{"formula": "LiZnVS4 (lithium zinc vanadium sulfide)", "sg": "I-4, #82", "case": "at a pressure of 0.5 GPa", "xc": "MACE-MPA-0+D3(BJ) (machine-learned potential)", "atomic volume [Å^3/atom]": 21}
{"formula": "Heusler LiAg2In", "xc": "DFT-PBE", "atomic volume [Å^3/atom]": 18, "expt.": "volume = 17.72 Å³/atom (diffraction)"}
{"formula": "Co3Fe intermetallic", "sg": "Pm-3m, #221", "xc": "MACE-MPA-0 (machine-learned potential)", "atomic volume [Å^3/atom]": 11}
{"formula": "ordered Zr0.25Ti0.75S2", "sg": "C222, #21", "xc": "DFT-r2SCAN", "atomic volume [Å^3/atom]": 21}
{"formula": "K2SeBr6", "sg": "Fm-3m, #225", "xc": "DFT-PBEsol", "atomic volume [Å^3/atom]": 31, "expt.": "volume = 30.91 Å³/atom (diffraction)"}
{"formula": "GaAlO3 (gallium aluminum oxide)", "sg": "R3m, #160", "case": "(0001)-plane biaxial strain: -2%", "xc": "TPSS", "atomic volume [Å^3/atom]": 10}
{"formula": "ZrTi2N3 (zirconium titanium nitride)", "sg": "I4/mmm, #139", "case": "(001)-plane biaxial strain: -2%", "xc": "DFT-r2SCAN", "atomic volume [Å^3/atom]": 10}
{"formula": "ordered CaI0.25Br1.75", "sg": "Cm, #8", "xc": "DFT-r2SCAN", "atomic volume [Å^3/atom]": 34}